When PtGe2 (space group Fm-3m) is calculated with MACE-MPA-0 (machine-learned potential), the longitudinal wave velocity of the polycrystalline aggregate is 3.957 km/s, the polycrystalline shear wave velocity is 1.701 km/s and the Debye temperature derived from elastic moduli is 215.8 K.
When Ca₆Mg₂C (space group Fm3̄m) is calculated with DFT-r2SCAN, the longitudinal wave velocity of the polycrystalline aggregate is 4.983 km/s, the polycrystalline shear wave velocity is 2.758 km/s and the Debye temperature derived from elastic moduli is 286.7 K.
When LiMgHgAs (space group F4̄3m) is calculated with PET-OMat-S (machine-learned potential), the longitudinal wave velocity of the polycrystalline aggregate is 3.149 km/s, the polycrystalline shear wave velocity is 1.369 km/s and the Debye temperature derived from elastic moduli is 170.6 K.
As measured, PdSn2 (tetragonal, I41/acd) has a Debye temperature of 172.2 K (calorimetric, low-temperature heat capacity). When PdSn2 (space group Fm-3m) is calculated with MACE-MPA-0 (machine-learned potential), the longitudinal wave velocity of the polycrystalline aggregate is 3.479 km/s, the polycrystalline shear wave velocity is 1.534 km/s and the Debye temperature derived from elastic moduli is 179.3 K.
We ran MACE-MPA-0 (machine-learned potential) on LiYAuIn (space group F4̄3m) and found that its longitudinal wave velocity of the polycrystalline aggregate is 4.025 km/s, its polycrystalline shear wave velocity is 2.200 km/s and its Debye temperature derived from elastic moduli is 267.6 K.
We ran DFT-PBEsol on CuAg₂O (space group C2/m) and found that its longitudinal wave velocity of the polycrystalline aggregate is 4.337 km/s, its polycrystalline shear wave velocity is 1.927 km/s and its Debye temperature derived from elastic moduli is 273.0 K.
When MgRuIrAl (space group F-43m) is calculated with PET-OMat-S (machine-learned potential), the longitudinal wave velocity of the polycrystalline aggregate is 5.309 km/s, the polycrystalline shear wave velocity is 2.855 km/s and the Debye temperature derived from elastic moduli is 391.2 K.
We ran DFT-PBEsol on PdPtAu2Cu2In2 (space group C222) and found that its longitudinal wave velocity of the polycrystalline aggregate is 3.881 km/s, its polycrystalline shear wave velocity is 1.585 km/s and its Debye temperature derived from elastic moduli is 213.3 K.
When Lu₂Si₂O₇ (space group Fd3̄m) is calculated with MACE-MPA-0 (machine-learned potential), the longitudinal wave velocity of the polycrystalline aggregate is 6.967 km/s, the polycrystalline shear wave velocity is 3.892 km/s and the Debye temperature derived from elastic moduli is 601.0 K.
When CsCl-type ScCu is calculated with PET-OMAD-S (machine-learned potential), the longitudinal wave velocity of the polycrystalline aggregate is 5.152 km/s, the polycrystalline shear wave velocity is 2.734 km/s and the Debye temperature derived from elastic moduli is 357.1 K.
When MgCdSi₂SbAs₃ (space group P1) is calculated with DFT-PBEsol, the longitudinal wave velocity of the polycrystalline aggregate is 4.607 km/s, the polycrystalline shear wave velocity is 2.446 km/s and the Debye temperature derived from elastic moduli is 278.6 K.
When ScAgPb (space group F4̄3m) is calculated with PET-MAD-S 1.6 (machine-learned potential), the longitudinal wave velocity of the polycrystalline aggregate is 3.570 km/s, the polycrystalline shear wave velocity is 1.832 km/s and the Debye temperature derived from elastic moduli is 212.0 K.
When Ti3Nb2AlRu6 (space group C2/m) is calculated with DFT-PBEsol, the longitudinal wave velocity of the polycrystalline aggregate is 6.564 km/s, the polycrystalline shear wave velocity is 3.550 km/s and the Debye temperature derived from elastic moduli is 484.5 K.
We ran DFT-PBEsol on Ba₂SrCaSe₄ (space group Cmmm) and found that its longitudinal wave velocity of the polycrystalline aggregate is 4.069 km/s, its polycrystalline shear wave velocity is 2.339 km/s and its Debye temperature derived from elastic moduli is 244.5 K.
We ran MACE-MPA-0 (machine-learned potential) on Zr₆PdSb (space group Pm3̄) and found that its longitudinal wave velocity of the polycrystalline aggregate is 4.552 km/s, its polycrystalline shear wave velocity is 2.314 km/s and its Debye temperature derived from elastic moduli is 279.7 K.
When In₂Ga₄SbP₅ (space group Cm) is calculated with PET-OMAD-S (machine-learned potential), the longitudinal wave velocity of the polycrystalline aggregate is 4.838 km/s, the polycrystalline shear wave velocity is 2.644 km/s and the Debye temperature derived from elastic moduli is 309.0 K.
When V8CrW3 (space group C2/m) is calculated with DFT-PBEsol, the longitudinal wave velocity of the polycrystalline aggregate is 5.594 km/s, the polycrystalline shear wave velocity is 2.572 km/s and the Debye temperature derived from elastic moduli is 362.3 K.
We ran DFT-PBEsol on ZrNbMn2 (space group P4/mmm) and found that its longitudinal wave velocity of the polycrystalline aggregate is 5.955 km/s, its polycrystalline shear wave velocity is 2.988 km/s and its Debye temperature derived from elastic moduli is 407.5 K.
When Cu₃PSe₄ (space group P4̄3m) is calculated with PET-OMat-S (machine-learned potential), the longitudinal wave velocity of the polycrystalline aggregate is 4.395 km/s, the polycrystalline shear wave velocity is 2.291 km/s and the Debye temperature derived from elastic moduli is 276.1 K.
When Zr₄Sc₂C₃ (space group C2/m) is calculated with HISS, the longitudinal wave velocity of the polycrystalline aggregate is 6.309 km/s, the polycrystalline shear wave velocity is 3.596 km/s and the Debye temperature derived from elastic moduli is 461.2 K.
We ran DFT-r2SCAN on Mg₂Cd₄Se₃STe₂ (space group P1) and found that its longitudinal wave velocity of the polycrystalline aggregate is 3.773 km/s, its polycrystalline shear wave velocity is 1.796 km/s and its Debye temperature derived from elastic moduli is 194.7 K.
We ran MACE-MPA-0 (machine-learned potential) on LaAgZnIn (space group F4̄3m) and found that its longitudinal wave velocity of the polycrystalline aggregate is 3.414 km/s, its polycrystalline shear wave velocity is 1.746 km/s and its Debye temperature derived from elastic moduli is 204.6 K.
When CuCoP (space group F4̄3m) is calculated with MACE-MPA-0 (machine-learned potential), the longitudinal wave velocity of the polycrystalline aggregate is 5.971 km/s, the polycrystalline shear wave velocity is 2.886 km/s and the Debye temperature derived from elastic moduli is 419.3 K.
When Pd₈TeS (space group P4̄) is calculated with DFT-PBEsol, the longitudinal wave velocity of the polycrystalline aggregate is 4.554 km/s, the polycrystalline shear wave velocity is 1.987 km/s and the Debye temperature derived from elastic moduli is 267.8 K.
We ran PET-OMat-S (machine-learned potential) on W₆IrAl (space group Pm3̄) and found that its longitudinal wave velocity of the polycrystalline aggregate is 5.103 km/s, its polycrystalline shear wave velocity is 2.809 km/s and its Debye temperature derived from elastic moduli is 371.8 K.
We ran HSE12s on Si₆Sn₂CGe₃ (space group Fmm2) and found that its longitudinal wave velocity of the polycrystalline aggregate is 6.037 km/s, its polycrystalline shear wave velocity is 3.507 km/s and its Debye temperature derived from elastic moduli is 416.4 K.
When Ni7Ag (space group Fm-3m) is calculated with MACE-MPA-0 (machine-learned potential), the longitudinal wave velocity of the polycrystalline aggregate is 5.645 km/s, the polycrystalline shear wave velocity is 2.943 km/s and the Debye temperature derived from elastic moduli is 431.1 K.
When In3Ga3Sb2AsP3 (space group Cm) is calculated with PET-MAD-S 1.6 (machine-learned potential), the longitudinal wave velocity of the polycrystalline aggregate is 4.430 km/s, the polycrystalline shear wave velocity is 2.486 km/s and the Debye temperature derived from elastic moduli is 278.0 K.
When In₂AlGaS₂TeSe (space group Pm) is calculated with DFT-PBEsol, the longitudinal wave velocity of the polycrystalline aggregate is 3.241 km/s, the polycrystalline shear wave velocity is 1.963 km/s and the Debye temperature derived from elastic moduli is 222.5 K.
We ran DFT-PBEsol on HfSi (space group Fm3̄m) and found that its longitudinal wave velocity of the polycrystalline aggregate is 4.540 km/s, its polycrystalline shear wave velocity is 2.254 km/s and its Debye temperature derived from elastic moduli is 284.1 K.
When ZrTiVN3 (space group Imm2) is calculated with DFT-PBEsol, the longitudinal wave velocity of the polycrystalline aggregate is 8.637 km/s, the polycrystalline shear wave velocity is 4.805 km/s and the Debye temperature derived from elastic moduli is 741.2 K.
When TaNbCo₄Al₆ (space group I4/mmm) is calculated with DFT-PBEsol, the longitudinal wave velocity of the polycrystalline aggregate is 6.651 km/s, the polycrystalline shear wave velocity is 3.807 km/s and the Debye temperature derived from elastic moduli is 536.7 K.